Simulation summary

DFT (PBEsol) gives MgZnS₂ [I4̄2d] (under uniaxial strain of +1% in the [110] direction) a volume of 20.9 Å³/atom.

PET-OMAD-S (machine-learned potential) gives Au₂Ga₂S₃Se [C2] a volume of 21.3 Å³/atom.

DFT (PBEsol) predicts that CdZn₄Se₄Te [Imm2] (under 0.5 GPa pressure) has a volume of 24.3 Å³/atom.

rVV10 predicts that HfZr₃Br₈ [R3m] has a volume of 25.3 Å³/atom.

rVV10 predicts that SrBi₂O₄ [C2/m] ((100) plane strained biaxially by +1.5%) has a volume of 18.9 Å³/atom.

DFT (LDA) predicts that Mg₂SrO₃ [P3̄m1] has a volume of 11.2 Å³/atom.

DFT (r2SCAN) gives TiRhGe [P63/mmc] a volume of 14.6 Å³/atom.

DFT (r2SCAN) predicts that Pb3HgS2Se2 [R3m] has a volume of 26.6 Å³/atom.

r2SCAN-L predicts that Ti₃WAl₂ [P4/mmm] has a volume of 16.1 Å³/atom.

DFT (r2SCAN) gives Ta2RhCu [P4/mmm] a volume of 15.2 Å³/atom.

hybrid DFT (HSE06) gives Cr3Si-type Mo₃Pt a volume of 15.2 Å³/atom. In the lab, it shows a volume of 15.50 Å³/atom (diffraction).

r2SCAN+rVV10+SOC gives silver dicyanamide (AgC₂N₃) [Pnma] ((001) plane strained biaxially by +2%) a volume of 13.9 Å³/atom. When unstrained AgC2N3 (Pnma) is measured, the volume is 14.53 Å³/atom (diffraction).

DFT (LDA) gives ZnPd2In [P4/mmm] a volume of 15.1 Å³/atom.

PET-OMat-S+D3(BJ) (machine-learned potential) predicts that Cs₃KAg₂Sb₂ [Pm] has a volume of 39.2 Å³/atom.

optPBE-vdW gives Sn2S3Te [Pm] a volume of 27.2 Å³/atom.

DFT (LDA) gives BaMgPd2Al2 [P-3m1] a volume of 21.1 Å³/atom.